Simulation summary

1. Ca8Pd6CuAg (#42), -1.5% biaxial strain in the (100) plane: r²SCAN lattice constant a 8.099 Å, b-axis length 8.652 Å, c lattice constant 21.46 Å, density 4.993 g/cm3, avg. NN distance rNN 2.829 Å, minimum first-shell coordination distance d_min of Cu 2.538 Å
2. Pd2AuAl (#123): r²SCAN lattice constant a 2.921 Å, c lattice constant 7.099 Å, density 11.97 g/cm3, avg. NN distance rNN 2.651 Å
3. CaPb3Ge2O8 (#5), -0.5% uniaxial strain along [010]: HSE06 lattice constant a 6.975 Å, b-axis length 9.794 Å, c lattice constant 6.971 Å, density 7.177 g/cm3, avg. NN distance rNN 1.932 Å, minimum first-shell coordination distance d_min of Ca 2.371 Å
4. Zn6S3SeTe2 (#8): PBEsol lattice constant a 14.78 Å, b-axis length 3.987 Å, c lattice constant 9.505 Å, density 5.070 g/cm3, avg. NN distance rNN 2.392 Å, cell angle beta (conventional cell) 105.9 degrees
5. Fe3Pt (#223), spins parallel: PBEsol lattice constant a 4.657 Å, density 11.93 g/cm3, avg. NN distance rNN 2.397 Å
6. SnGeO3 (#148), +1% uniaxial strain along [11-20]: r2SCAN+rVV10 lattice constant a 4.933 Å, c lattice constant 20.66 Å, density 5.441 g/cm3, avg. NN distance rNN 1.938 Å, minimum first-shell coordination distance d_min of O 1.887 Å, longest O bond length in the first coordination shell 1.899 Å
7. NiTa2Se6 (C2/m), at 0.5 GPa: r2SCAN+rVV10 lattice constant a 12.51 Å, b-axis length 3.385 Å, c lattice constant 10.34 Å, density 7.664 g/cm3, avg. NN distance rNN 2.445 Å, minimum first-shell coordination distance d_min of Ni 2.309 Å
8. Rb4HfS4 (#121): HSE06 lattice constant a 7.850 Å, c lattice constant 13.47 Å, density 2.596 g/cm3, avg. NN distance rNN 2.765 Å
9. Si8Ge3C3Sn2 (#6), at 1.5 GPa: r²SCAN lattice constant a 6.424 Å, b-axis length 3.639 Å, c lattice constant 12.26 Å, density 4.208 g/cm3, avg. NN distance rNN 2.134 Å, minimum first-shell coordination distance d_min of Sn 2.195 Å
10. In2S3 (Cc), -4.5% uniaxial strain along [010]: HSE06 lattice constant a 12.51 Å, b-axis length 6.693 Å, c lattice constant 7.483 Å, density 4.065 g/cm3, avg. NN distance rNN 2.451 Å, minimum first-shell coordination distance d_min of S 2.435 Å [observed: unstrained In2S3 (I41/amd): density 4.63 g/cm³]
11. C2H4N4 (#14), at 1 GPa: r2SCAN+D3(BJ) lattice constant a 3.535 Å, b-axis length 11.91 Å, c lattice constant 9.154 Å, density 1.449 g/cm3, avg. NN distance rNN 1.111 Å, minimum first-shell coordination distance d_min of H 1.026 Å [observed: C2H4N4 (P21/c): a = 3.787, b = 12.409, c = 9.118 Å (single crystal, 200 K, single-crystal X-ray diffraction, on the paper's own axes)]
12. Pb2SiO4 (Pnma), at 7.5 GPa: r²SCAN lattice constant a 7.159 Å, b-axis length 5.450 Å, c lattice constant 9.873 Å, density 8.732 g/cm3, avg. NN distance rNN 1.836 Å, minimum first-shell coordination distance d_min of O 1.618 Å [observed: Pb2SiO4 (monoclinic) at ambient pressure: density 7.6 g/cm³ (298 K)]
13. In4N3P (#8), +2.4% biaxial strain in the (001) plane: r²SCAN lattice constant a 12.30 Å, b-axis length 7.565 Å, c lattice constant 8.791 Å, density 6.033 g/cm3, avg. NN distance rNN 2.237 Å, minimum first-shell coordination distance d_min of P 2.450 Å
14. Hg2Cd2S2TeSe (#8), R3m order: r²SCAN lattice constant a 7.514 Å, b-axis length 4.339 Å, c lattice constant 14.43 Å, density 6.426 g/cm3, avg. NN distance rNN 2.607 Å
15. Nb7Co6 (R-3m), at 8 GPa: r²SCAN lattice constant a 4.896 Å, c lattice constant 25.57 Å, density 9.419 g/cm3, avg. NN distance rNN 2.499 Å, minimum first-shell coordination distance d_min of Nb 2.472 Å, longest Nb bond length in the first coordination shell 3.108 Å
16. TiW2MoCo8 (P3m1): r²SCAN lattice constant a 4.711 Å, c lattice constant 7.666 Å, density 11.08 g/cm3, avg. NN distance rNN 2.452 Å
17. YWN3 (#26): PBEsol lattice constant a 3.593 Å, b-axis length 5.896 Å, c lattice constant 5.980 Å, density 8.252 g/cm3, avg. NN distance rNN 1.948 Å
18. CaP4 (#14): r²SCAN lattice constant a 5.728 Å, b-axis length 5.232 Å, c lattice constant 7.803 Å, density 2.353 g/cm3, avg. NN distance rNN 2.303 Å, cell angle beta (conventional cell) 98.23 degrees
19. Co8Pt (#139), +0.5% uniaxial strain along [110]: PBEsol lattice constant a 7.496 Å, c lattice constant 3.520 Å, density 11.19 g/cm3, avg. NN distance rNN 2.416 Å, minimum first-shell coordination distance d_min of Pt 2.542 Å, longest Pt bond length in the first coordination shell 2.549 Å
20. Sc4Bi3Te (Cmmm): PBEsol lattice constant a 8.349 Å, b-axis length 11.81 Å, c lattice constant 4.175 Å, density 7.539 g/cm3, avg. NN distance rNN 2.950 Å
21. B2S2O9 (#5), +0.5% biaxial strain in the (001) plane: HSE06+D3 lattice constant a 7.809 Å, b-axis length 4.211 Å, c lattice constant 8.638 Å, density 2.694 g/cm3, avg. NN distance rNN 1.435 Å, minimum first-shell coordination distance d_min of O 1.375 Å [observed: B2S2O9 (C2): a = 7.76, b = 4.166, c = 8.613 Å (quoted from Logemann and Wickleder, on the paper's own axes)]
22. CsRb2CdF5 (#71): r²SCAN lattice constant a 4.407 Å, b-axis length 6.518 Å, c lattice constant 13.13 Å, density 4.503 g/cm3, avg. NN distance rNN 2.457 Å
23. V2Te9 (#15): r2SCAN+D3(BJ) lattice constant a 11.30 Å, b-axis length 13.53 Å, c lattice constant 8.901 Å, density 6.131 g/cm3, avg. NN distance rNN 2.731 Å, cell angle beta (conventional cell) 95.30 degrees
24. CrBi4Te7 (#12), -1.6% biaxial strain in the (010) plane: PBEsol lattice constant a 13.80 Å, b-axis length 4.378 Å, c lattice constant 12.85 Å, density 7.871 g/cm3, avg. NN distance rNN 2.920 Å, minimum first-shell coordination distance d_min of Te 2.670 Å
25. YScN2 (#5), +2% biaxial strain in the (010) plane: r²SCAN lattice constant a 5.894 Å, b-axis length 9.911 Å, c lattice constant 5.890 Å, density 4.976 g/cm3, avg. NN distance rNN 2.309 Å, minimum first-shell coordination distance d_min of Y 2.367 Å
26. Sc4CSeS2 (#2), +1.2% biaxial strain in the (001) plane: r²SCAN lattice constant a 7.266 Å, b-axis length 7.352 Å, c lattice constant 7.318 Å, density 3.993 g/cm3, avg. NN distance rNN 2.463 Å, minimum first-shell coordination distance d_min of C 2.310 Å
27. HfSeTe (#24): HSE06 lattice constant a 6.306 Å, b-axis length 6.502 Å, c lattice constant 11.21 Å, density 5.565 g/cm3, avg. NN distance rNN 2.580 Å
28. C4H9NO4Se (#7), at 4 GPa: HSE06+D3 lattice constant a 6.448 Å, b-axis length 4.665 Å, c lattice constant 11.72 Å, density 2.239 g/cm3, avg. NN distance rNN 1.150 Å, minimum first-shell coordination distance d_min of O 1.037 Å
29. TiRu2MoN4 (#164), at 12 GPa: r²SCAN lattice constant a 2.846 Å, c lattice constant 10.95 Å, density 8.696 g/cm3, avg. NN distance rNN 2.100 Å, minimum first-shell coordination distance d_min of Mo 2.130 Å, longest Mo bond length in the first coordination shell 2.130 Å
30. Ru4Rh3Co (Pm), +0.8% biaxial strain in the (001) plane: PBEsol lattice constant a 4.667 Å, b-axis length 2.694 Å, c lattice constant 8.412 Å, density 12.12 g/cm3, avg. NN distance rNN 2.592 Å, minimum first-shell coordination distance d_min of Co 2.568 Å
31. Rb3AlF6 (#87): HSE06 lattice constant a 6.263 Å, c lattice constant 9.041 Å, density 3.722 g/cm3, avg. NN distance rNN 2.124 Å
32. Sb4Te3 (#166), -1.5% uniaxial strain along [11-20]: r²SCAN lattice constant a 4.311 Å, c lattice constant 43.89 Å, density 6.194 g/cm3, avg. NN distance rNN 2.998 Å, minimum first-shell coordination distance d_min of Sb 2.909 Å, longest Sb bond length in the first coordination shell 3.179 Å [observed: unstrained Sb4Te3 (laitakarite type, R-3m): a = 4.26, c = 41.55 Å]